First-principles data

According to GGA-PBEsol, monoclinic K₂HgSnSSe₃ [Cm] has a heat of formation of -0.7 eV per atom.
At the r²SCAN level, B1 CdO ((001)-plane biaxial strain: -0.8%) shows a D_calc of 8.248 g/cm^3, a mean nearest-neighbour distance of 2.334 angstrom, a distance from oxygen to the closest atom in its first coordination shell of 2.334 angstrom, a longest O bond length in the first coordination shell of 2.373 angstrom and a lattice strain Δd/d0 of the (001) planes of 0.837 %. In the lab, unstrained CdO (rock salt, Fm-3m) shows a density of 8.2386 g/cm³ (300 K, X-ray density).
According to HSE, NbPdAl [P63/mmc] (remark: without LO-TO splitting) has an ω_max(Γ) of 311 cm-1.
At the SG4 level, monoclinic Ta₂NbCN₂ [Cm] shows a V/N of 11 Å^3/atom.
At the GGA-PBEsol level, cubic BaCaAuSb [F4̄3m] shows a heat of formation of -0.9 eV per atom.
According to PBEsol+D3(BJ), cubic PbZn₃S₄ [P4̄3m] has a heat of formation of -0.6 eV per atom.
At the MACE-MPA-0 (machine-learned potential) level, HfNbCSn [P63mc] shows a lowest zone-centre optic mode frequency (negative when imaginary) of 58.77 cm-1.
According to PET-OMAD-S (machine-learned potential), rhombohedral SrMgNH [R3m] (remark: without LO-TO splitting) has an ω_max(Γ) of 787 cm-1.
According to BEEF-vdW, tetragonal Cr₅MoSi₂ [P4̄m2] has a heat of formation of -0.3 eV per atom.
According to HSE, orthorhombic TaMo₃Ni₂ [Fmm2] has a density of states within about 0.2 eV of the Fermi energy of 0.593 states/eV per atom, a Hill-averaged shear modulus GH of 122.4 GPa, an E_Hill of 317.0 GPa, a Poisson's ratio (Voigt–Reuss–Hill average) of 0.295, a polycrystalline P-wave velocity of 6.062 km/s and an isotropic aggregate VS of 3.269 km/s.
At the GGA-PBEsol level, stannite Cu2ZnSiS4 [I-42m] shows a C13 of 75.87 GPa, a C33 of 122.0 GPa, a C44 of 51.36 GPa, a Poisson's ratio (Voigt–Reuss–Hill average) of 0.321, a polycrystalline P-wave velocity of 5.862 km/s and an isotropic aggregate VS of 3.013 km/s.
According to r²SCAN, hexagonal NbAu₂ [P6/mmm] (under 4 GPa pressure) has a V/N of 17 Å^3/atom. In the lab, NbAu2 (P6/mmm) at ambient pressure shows a volume of 16.69 Å³/atom (diffraction).
At the rVV10 level, monoclinic Sn₂Ge₂STe₃ [Pm] shows an incompressibility of 25 GPa.
According to RPA@r²SCAN, TaNi3 [Pm-3m] has a heat of formation of -0.2 eV per atom.
At the WC level, rhombohedral MgHgS₂ [R3̄m] shows a theoretical direct gap Eg,dir of 1.929 eV.
At the PET-OMat-S (machine-learned potential) level, trigonal Ta₅ZrCN₂ [P3m1] shows a Hill-averaged shear modulus GH of 101.3 GPa, an E_Hill of 264.5 GPa, a C11 of 378.6 GPa, a C12 of 126.6 GPa, a C13 of 157.7 GPa and a C33 of 409.9 GPa.
According to DD-r²SCANH, thortveitite (Sc₂Si₂O₇) has a theoretical electronic band gap of 8.1 eV.
At the HSE level, tetragonal Pd₃FeCu₂ [P4/mmm] shows a density of states within about 0.2 eV of the Fermi energy of 0.211 states/eV per atom, a spin polarization around the Fermi energy of -14.36 % and a maximum atom-resolved spin moment of 3.768 μ_B.
According to r²SCAN, trigonal InAl₂SbAs₂ [P3m1] (remark: without LO-TO splitting) has an ω_max(Γ) of 368 cm-1.
At the r²SCAN level, trigonal Rh₃Ag₂Sb [P3̄m1] ((0001)-plane biaxial strain: +1.2%) (remark: without LO-TO splitting) shows an ω_max(Γ) of 214 cm-1.
At the evGW0@PBEsol level, monoclinic In₂GaAlP₄ [Cm] ((100)-plane biaxial strain: -3.6%) shows a theoretical direct gap Eg,dir of 1.748 eV.
According to r²SCAN, triclinic LiMgBO₃ [P1̄] has a D_calc of 2.625 g/cm^3, a mean nearest-neighbour distance of 1.568 angstrom, a lattice constant a of 5.052 angstrom, a b of 5.134 angstrom, a cell length c of 5.752 angstrom and an average Mg-site bond length (5 nearest neighbors) of 2.050 angstrom.
According to optB88-vdW, tetragonal Na₂GeMoN₄ [I4̄] has a directionally averaged hole effective mass (harmonic mean) of 1.886 m0.
At the HSE level, BaSnF6 [R-3m] shows a theoretical direct gap Eg,dir of 7.551 eV.
According to OFR2, AlB2-type HfB₂ ((101̄0)-plane biaxial strain: +0.75%) has a V/N of 10 Å^3/atom. Experiment gives unstrained HfB2 (P6/mmm) a volume of 9.90 Å³/atom (diffraction).
According to PBEsol+U, AgMn2InTe4 [I-42m] (-0.75% biaxial strain in the (001) plane) has a maximum atom-resolved spin moment of 4.545 μ_B.
At the r²SCAN+SOC level, triclinic In₄AlGaP₄Sb₂ [P1] (remark: doubtful: it includes the strain energy of another functional's geometry) shows a heat of formation of -0.3 eV per atom.
According to HSE, trigonal CoNiW₂As₄ [P3̄m1] has a lowest zone-centre optic mode frequency (negative when imaginary) of 84.14 cm-1.
According to LDA, alpha-V₂O₅ [Pmmn] ((100)-plane biaxial strain: +1.5%) (remark: doubtful: it relaxed to a cell whose proportions differ from the given one's by over 8%) has a strain energy per atom of 2.792 meV per atom and an average in-plane normal stress (+ tensile, − compressive) of 2.418 GPa.
At the HISS level, rhombohedral Ba₂Pt [R3̄m] shows a V/N of 47 Å^3/atom.
According to GGA-PBEsol, rhombohedral LiZnH₃ [R3̄c] has a heat of formation of -0.1 eV per atom.
At the BLYP level, tetragonal MgNi₂Ga [P4/mmm] (in the MgPt₂Ga lattice) shows a magnetic moment of 0.0 μ_B/atom.